Simulation summary

r2SCAN run on GaAlN2 (P3m1, #156) finished: minimum optical phonon frequency ω_min at the Γ point (imaginary modes negative) = 191.3 cm⁻¹, mean electronic dielectric constant ε_∞ = 4.756, direction-averaged n(0) = 2.181, n_e − n_o = 0.032 [measured: Al0.5Ga0.5N (alloy, P63mc): electronic permittivity 4.4 (film, in the basal plane, infrared ellipsometry)]
SevenNet-l3i5 (machine-learned potential) run on ZrSi3N4 (R-3m, #166) finished: minimum optical phonon frequency ω_min at the Γ point (imaginary modes negative) = -228.8 cm⁻¹
revPBE+D3(BJ) run on MgZnO2 (P-6m2), +1.6% uniaxial strain along [0001], other dimensions held finished: minimum optical phonon frequency ω_min at the Γ point (imaginary modes negative) = 200.2 cm⁻¹
PBE run on silicon carbide (SiC) (Imm2, #44) finished: minimum optical phonon frequency ω_min at the Γ point (imaginary modes negative) = 194.7 cm⁻¹